Calculated properties

Within DFT (PBE), rock-salt muriate of potash is found to have a volume of 32.8 Å³/atom. Experimentally, KCl (Fm-3m) has a volume of 31.08 Å³/atom (298 K, diffraction).
Within r2SCAN+rVV10, tetraindium tritelluride (space group #166) is found to have a volume of 30.0 Å³/atom. Experiment gives In4Te3 (Pnnm) a volume of 31.62 Å³/atom (diffraction).
Ti3V3GeSi2 (space group #189) was studied in DFT (PBEsol), where its volume equals 14.3 Å³/atom.
Within DFT (PBEsol), ordered InP0.6As0.4 (space group #44) is found to have a volume of 26.5 Å³/atom.
Within PET-OMAD-S+D3(BJ) (machine-learned potential), SiSe2 (space group Ibam) is found to have a volume of 24.7 Å³/atom. When SiSe2 (Ibam) is measured, the volume is 28.28 Å³/atom (diffraction).
Within DFT (PBEsol), GdCo3B2 (space group P6/mmm) (-1.5% uniaxial strain along [0001]) is found to have a volume of 10.5 Å³/atom. Measurements on unstrained GdCo3B2 (P6/mmm) find a volume of 11.15 Å³/atom (diffraction).
Within PET-OMat-S (machine-learned potential), PtPdAuCd (space group #10) (+3% (001) biaxial strain) is found to have a volume of 17.6 Å³/atom.
ordered Ge0.5Si0.5O2 (space group #5) was studied in rigid-ion Morse (force field), where its volume equals 17.6 Å³/atom.
Ba2Mn2Sb2O (space group #194) (under uniaxial strain of -1.5% in the [0001] direction) was studied in DFT (PBE), where its volume equals 27.7 Å³/atom. Experimentally, unstrained Ba2Mn2Sb2O (P63/mmc) has a volume of 27.50 Å³/atom (diffraction).
LaIn3 (space group #221) was studied in DFT (PBEsol), where its volume equals 26.3 Å³/atom.
Within PET-OMat-S (machine-learned potential), Ga5AlAs6 (space group #156) is found to have a volume of 23.8 Å³/atom.
Within vdW-DF2, Sr3Ni2O5 (space group Immm) is found to have a volume of 14.9 Å³/atom.
GeHf2O6 (space group C222) was studied in SevenNet-0 (machine-learned potential), where its volume equals 22.3 Å³/atom.
Pt6GeSi2 (space group #174) (pressurized to 9 GPa) was studied in MACE-MPA-0 (machine-learned potential), where its volume equals 14.5 Å³/atom.
Within DFT (PBE), ScVIr6B (space group #216) is found to have a volume of 14.1 Å³/atom.
Within DFT (PBEsol), Ti4Nb4C5 (space group #8) (+1.2% (001) biaxial strain) is found to have a volume of 12.7 Å³/atom.
Ru2NiGe2Si (space group P3m1) was studied in DFT (PBEsol), where its volume equals 12.9 Å³/atom.
Sr3HfTi2O9 (space group P4/mmm) (+2% biaxial strain in the (001) plane) was studied in DFT (PBE), where its volume equals 13.4 Å³/atom.
Within PBE+D3(BJ), Sr2ZrGeO6 (space group #25) is found to have a volume of 12.8 Å³/atom.
h-boron nitride (space group #194) (+1.5% (0001) biaxial strain) was studied in DFT-LDA, where its volume equals 9.0 Å³/atom. Measurements on unstrained BN (P63/mmc) find a volume of 9.04 Å³/atom (diffraction).
Ti3VB4 (space group #6) (+2% (001) biaxial strain) was studied in vdW-DF2, where its volume equals 11.1 Å³/atom.
ordered Ta0.75Nb0.25Al (space group #139) was studied in SevenNet-l3i5 (machine-learned potential), where its volume equals 16.8 Å³/atom.
Within DFT (PBEsol), La2AlTaO7 (space group #65) is found to have a volume of 14.0 Å³/atom.
EuZn2As2 (space group P-3m1) was studied in DFT (PBE), where its volume equals 22.0 Å³/atom.
Within DFT (PBEsol), Ag4TeO5 (space group #2) (-1% (010) biaxial strain) is found to have a volume of 13.7 Å³/atom.
Within PET-OMat-S+D3(BJ) (machine-learned potential), zinc-blende mercury(II) sulfide is found to have a volume of 25.9 Å³/atom. As measured, it has a volume of 25.05 Å³/atom (diffraction).
Mo4SSe3Te4 (space group #156) (+0.8% (0001) biaxial strain) was studied in PET-OMat-S+D3(BJ) (machine-learned potential), where its volume equals 21.8 Å³/atom.
Within PET-MAD-S 1.6 (machine-learned potential), Ti3IrSi4 (space group #6) (under uniaxial strain of -2.25% in the [100] direction) is found to have a volume of 14.2 Å³/atom.
titanium aluminium carbide 312 (space group #194) (under uniaxial strain of -1.5% in the [0001] direction) was studied in PET-MAD-S 1.6 (machine-learned potential), where its volume equals 12.6 Å³/atom.
TiGe (space group #194) (P63/mmc before relaxation) was studied in PET-OMAD-S (machine-learned potential), where its volume equals 20.9 Å³/atom.
ordered W0.5Mo0.5S2 (space group #160) (under uniaxial strain of -0.75% in the [1-100] direction) was studied in PBE+D3(BJ), where its volume equals 17.2 Å³/atom.
GeSi2 (space group #139) was studied in PET-OMat-S (machine-learned potential), where its volume equals 16.8 Å³/atom.